monoclinic zirconia (#14) by optB86b-vdW => formation energy -3.65 eV/atom; vs expt.: formation enthalpy = -258.5 kcal/mol, or -3.737 eV/atom (monoclinic, 298 K)
calcite-type zinc carbonate, r²SCAN-relaxed geometry by RPA => formation energy -1.61 eV/atom; vs expt.: formation enthalpy = -194.2 kcal/mol (298 K)
zinc-blende GaP (F-43m) by DFT-HSE06 => formation energy -0.52 eV/atom; vs expt.: formation enthalpy = -24 kcal/mol (298 K)
α-quartz germanium dioxide by r2SCAN+D3 => formation energy -1.78 eV/atom; vs expt.: formation enthalpy = -550 kJ/mol (298 K, thermochemical tables)